{"compound": "CsZnPO4", "space_group": "P-3", "experiment": "CsZnPO4 (Pna21): volume = 16.83 Å³/atom (diffraction)", "method": "DFT (r2SCAN)", "volume [Å³/atom]": 16.6}
{"compound": "Cl₂FV", "space_group": "Fddd", "method": "DFT (r2SCAN)", "volume [Å³/atom]": 21.9}